Calculations on Rh2SnTe (P21/c) with r²SCAN+rVV10 yield a volume per atom of 18.6 Å³/atom.
Calculations on orthorhombic Hf3N4O2Ti (No. 73) with r²SCAN yield a volume per atom of 12.1 Å³/atom.
With HSE06+D3, we obtain for tetragonal Cd4F8O2Ti (No. 129) a volume per atom of 12.6 Å³/atom.
With r²SCAN, we obtain for monoclinic N16SnZr11 (No. 6) a volume per atom of 12.4 Å³/atom.
With r²SCAN, we obtain for tetragonal MgNiPt4Zn4 (No. 83) a volume per atom of 13.9 Å³/atom.
With r²SCAN, we obtain for triclinic Cd5InMn (No. 1) a volume per atom of 21.1 Å³/atom.
Calculations on orthorhombic In2Se4Si (No. 23) with r²SCAN+rVV10 yield a volume per atom of 28.8 Å³/atom.
With r²SCAN, we obtain for triclinic B2KO6TlZn2 (No. 2) a volume per atom of 15.1 Å³/atom.
Calculations on tetragonal Fe2Hg3Mn2Rh5 (No. 123) with r²SCAN yield a volume per atom of 16.8 Å³/atom.
Calculations on Li4TaNb3O12 (R3) with r²SCAN yield a volume per atom of 10.6 Å³/atom.
With r²SCAN, we obtain for Ba8Zr3Ta4O24 (I4/mmm) a volume per atom of 14.7 Å³/atom.
Calculations on monoclinic AgK3O6Sn2 (No. 4) with r²SCAN yield a volume per atom of 17.2 Å³/atom.
Calculations on AuTaV2O8 (C2/m) with r²SCAN+U yield a volume per atom of 18.3 Å³/atom.
Calculations on W3ReSi8 (Cmmm) with r²SCAN yield a volume per atom of 13.3 Å³/atom.
With r²SCAN, we obtain for trigonal F2Mg (No. 162) a volume per atom of 10.7 Å³/atom. In the lab, F2Mg (P42/mnm) shows a volume of 10.87 Å³/atom (diffraction).
With r²SCAN, we obtain for monoclinic B2O5Ra2 (No. 14) a volume per atom of 17.0 Å³/atom.
With r²SCAN+rVV10, we obtain for tetragonal K2MgS4Si (No. 132) a volume per atom of 23.0 Å³/atom.
Calculations on orthorhombic PrRhS3 (No. 62) with r²SCAN yield a volume per atom of 19.3 Å³/atom.
With r²SCAN+rVV10, we obtain for triclinic Cl4MgS5 (No. 1) a volume per atom of 25.6 Å³/atom.
Calculations on monoclinic As2O7Zr (No. 4) with r²SCAN yield a volume per atom of 16.5 Å³/atom.
With r²SCAN0, we obtain for monoclinic O48PtSi22Sn (No. 12) a volume per atom of 7.9 Å³/atom.
With r²SCAN, we obtain for TaW2Mo (C2/m) a volume per atom of 16.3 Å³/atom.
With r²SCAN, we obtain for rhombohedral InMg12Se16Zn3 (No. 160) a volume per atom of 25.9 Å³/atom.
With HSE, we obtain for rhombohedral Ca2O6SrW (No. 146) a volume per atom of 13.7 Å³/atom.
Calculations on trigonal P2Ru2Th (No. 154) with r²SCAN yield a volume per atom of 17.8 Å³/atom.
Calculations on rhombohedral Ca3Ge2 (No. 148) with r²SCAN yield a volume per atom of 27.9 Å³/atom.
With r²SCAN, we obtain for trigonal S14Te12W7 (No. 143) a volume per atom of 26.6 Å³/atom.
With r²SCAN, we obtain for ScNb3S6 (P6322) a volume per atom of 18.9 Å³/atom.
With r²SCAN, we obtain for rhombohedral C5Sn3Ta3V4 (No. 160) a volume per atom of 13.3 Å³/atom.
Calculations on hexagonal CuSnTi (No. 186) with r²SCAN yield a volume per atom of 16.8 Å³/atom.
Calculations on tetragonal CMoTi (No. 129) with r²SCAN yield a volume per atom of 12.4 Å³/atom.
Calculations on rhombohedral C2Sn2Ta3 (No. 166) with r²SCAN yield a volume per atom of 17.0 Å³/atom.